DFT results

compound; symmetry; system; experimental value; method; remark; result
TiO2(B); C2/m; -; TiO2 (P42/mnm): volume 10.38 Å³/atom (diffraction); GFN1-xTB (tight binding); -; volume 10.6 Å³ per atom
MnNiO2; C2/m; -; -; DFT-PBE; -; net magnetic moment μ 0.00 Bohr magnetons per atom
rock-salt gallium(III) arsenide; -; on the lattice of AlAs; -; DFT-PBEsol; -; "density of states within about 0.2 eV of the Fermi energy 0.520 states/eV per atom; ⟨v_F⟩ 9.641 10⁵ m/s"
ordered In0.4Al0.6N; R-3m; +2.4% biaxial strain in the (0001) plane; -; revPBE; -; calculated minimum direct band gap 1.963 eV
Na2ScBiSb; P4/nmm; at 2 GPa; -; DFT-PBEsol; -; density of states within about 0.2 eV of the Fermi energy 0.863 states/eV per atom
LiBaLuTeO6; F-43m; -; -; DFT-r2SCAN; -; electron band mass 0.38 mₑ
HfWO5; Pmc21; -; -; PBE+U; doubtful; electron band mass 0.93 mₑ
niobium disulphide; P63/mmc; on the lattice of NbSe2; -; rVV10; -; "C33 8.51 GPa; C44 4.11 GPa; Hill-averaged Poisson ratio 0.210"